First-principles data

PBEsol gives B1 cadmium sulphide ((001) in-plane biaxial strain of +1.5%) a volume per atom of 20.1 Å³/atom. Measurements on unstrained CdS (F-43m) find a volume of 24.81 Å³/atom (diffraction).
r²SCAN predicts that M'-dysprosium tantalate has a volume per atom of 12.3 Å³/atom. Measurements on DyTaO4 (P2/c) find a volume of 12.36 Å³/atom (diffraction).
PET-OMat-S (machine-learned potential) predicts that B2 nickel beryllide has a volume per atom of 8.8 Å³/atom.
PBEsol predicts that In2AlGaP3As (space group Amm2) has a volume per atom of 23.3 Å³/atom.
PET-OMat-S (machine-learned potential) gives L21 MnNi2Ge (uniaxial strain ε = -1.5% along [001]) a volume per atom of 12.1 Å³/atom.
PBEsol gives Mo3Cr3Si2 (space group R32) (uniaxial strain ε = -1.5% along [0001]) a volume per atom of 12.8 Å³/atom.
MACE-MPA-0 (machine-learned potential) predicts that tungsten digermanide (space group I4/mmm) (uniaxial strain ε = -0.75% along [001]) has a volume per atom of 15.4 Å³/atom.
PBEsol gives SnGeSi2O8 (space group Pm) (uniaxial strain ε = +2.4% along [001]) a volume per atom of 9.4 Å³/atom.
PW91 gives Ag5CuSn2 (space group Pmm2) (-0.5% uniaxial strain along [010]) a volume per atom of 18.8 Å³/atom.
PET-OMat-S (machine-learned potential) predicts that ordered Sn0.25Si0.75C (space group Amm2) has a volume per atom of 11.9 Å³/atom.
optB88-vdW gives Li2NbBiO6 (space group R3) a volume per atom of 12.2 Å³/atom.
PBE gives ordered MgS0.5Se0.5 (space group P-4m2) a volume per atom of 24.9 Å³/atom.
PET-MAD-S 1.6 (machine-learned potential) predicts that PdAuSn6Bi2 (space group P2) has a volume per atom of 26.1 Å³/atom.
MACE-MPA-0 (machine-learned potential) gives Cu3PTe4 (space group I-42m) ((100) in-plane biaxial strain of +2%) a volume per atom of 26.7 Å³/atom.
PET-OMat-S (machine-learned potential) predicts that LiMnSeTe (space group Cm) (uniaxial strain ε = -1.5% along [100]) (remark: doubtful: it relaxed to a cell whose proportions differ from the given one's by over 8%) has a volume per atom of 26.1 Å³/atom.
PET-OMAD-S (machine-learned potential) predicts that MgN2 (space group I4/mmm) has a volume per atom of 9.6 Å³/atom.